DFT results

1. Ta2NbSi6 in C222: MACE-MPA-0 (machine-learned potential) bulk modulus K 247 GPa
2. AlGaGd<sub>2</sub>O<sub>6</sub> in R3: MACE-MPA-0 (machine-learned potential) bulk modulus K 158 GPa
3. Ta5CrC6 in C2/m: PET-OMat-S (machine-learned potential) bulk modulus K 306 GPa
4. YIn2AlN4 in I4/mmm: DFT-PBE bulk modulus K 166 GPa
5. spinel Al<sub>2</sub>CdS<sub>4</sub> in Fd-3m: SevenNet-0 (machine-learned potential) bulk modulus K 84 GPa [experimental value: Al2CdS4 (defect chalcopyrite, I-4): bulk modulus 44.6 GPa (second-order Birch-Murnaghan fit, high-pressure X-ray diffraction)]
6. Ni<sub>5</sub>Pd in P-6m2: SevenNet-l3i5 (machine-learned potential) bulk modulus K 222 GPa
7. cubic AlAs: DFT-PBEsol bulk modulus K 72 GPa [experimental value: bulk modulus 74 GPa (zincblende)]
8. Sn<sub>2</sub>Li<sub>2</sub>O<sub>5</sub> in Ccc2: SevenNet-l3i5 (machine-learned potential) bulk modulus K 46 GPa
9. NbTaB2 in P4/mmm: PET-MAD-S 1.6 (machine-learned potential) bulk modulus K 241 GPa
10. B2 ScAg in Pm-3m: DFT-r2SCAN bulk modulus K 89 GPa
11. B20 CoSi in P2<sub>1</sub>3: DFT-PBE (remark: doubtful) bulk modulus K 220 GPa [experimental value: bulk modulus 207 GPa]
12. SnSiC<sub>2</sub> in P3m1: SevenNet-l3i5 (machine-learned potential) bulk modulus K 179 GPa
13. HfAl<sub>2</sub>ZnO<sub>6</sub> in P-3m1: MACE-MPA-0+D3(BJ) (machine-learned potential) bulk modulus K 130 GPa
14. PbBr2 in P3m1: r²SCAN+rVV10 bulk modulus K 16 GPa
15. NiPd<sub>4</sub>Pt<sub>3</sub>Si<sub>8</sub> in Pm: MACE-MPA-0 (machine-learned potential) bulk modulus K 159 GPa
16. Ni<sub>8</sub>PdPtFe<sub>2</sub> in Pm: SevenNet-l3i5 (machine-learned potential) bulk modulus K 206 GPa
17. Ge<sub>3</sub>As<sub>4</sub> in P-43m: revTPSS bulk modulus K 53 GPa
18. Pd<sub>5</sub>PtSi<sub>3</sub> in Amm2: PET-OMat-S (machine-learned potential) bulk modulus K 178 GPa
19. Bi<sub>2</sub>Mg<sub>2</sub>Ca in P-3m1: PET-OMAD-S (machine-learned potential) bulk modulus K 35 GPa [experimental value: bulk modulus 37 GPa (synchrotron XRD in a diamond anvil cell)]
20. AlGa<sub>2</sub>InO<sub>6</sub> in Cm: MACE-MPA-0 (machine-learned potential) bulk modulus K 141 GPa
21. NaCl-type KI: PET-OMAD-S+D3(BJ) (machine-learned potential) bulk modulus K 16 GPa [experimental value: bulk modulus 11.7 GPa (NaCl structure, 298 K, adiabatic)]
22. GeSi<sub>4</sub>C<sub>4</sub>Sn in Imm2: GFN1-xTB (tight binding) bulk modulus K 167 GPa
23. W in Im-3m: DFT-r2SCAN bulk modulus K 330 GPa [experimental value: bulk modulus 323.2 GPa (bcc)]
24. VZrC<sub>2</sub> in P4/mmm: PET-OMAD-S (machine-learned potential) bulk modulus K 253 GPa
25. beta′-ZnAg in Pm-3m: WC bulk modulus K 114 GPa
26. Cs2WI6 in Fm-3m: DFT-PBE bulk modulus K 8 GPa
27. Mg<sub>3</sub>P<sub>2</sub> in P-3m1: PBE+D3 bulk modulus K 66 GPa
28. HfTiB2 in R-3m: PET-OMAD-S (machine-learned potential) bulk modulus K 152 GPa
29. AlIn<sub>2</sub>Cu<sub>3</sub>O<sub>6</sub> in C2/m: AM05 bulk modulus K 139 GPa
30. PdSi in Pm-3m: PET-OMAD-S (machine-learned potential) bulk modulus K 165 GPa
31. Fe<sub>3</sub>NdB<sub>4</sub> in Pm: MACE-MPA-0 (machine-learned potential) bulk modulus K 141 GPa
32. Zr4CP4 in I4/mmm: PET-OMAD-S (machine-learned potential) (remark: doubtful: the cell is unstable against strain in DFT) bulk modulus K 90 GPa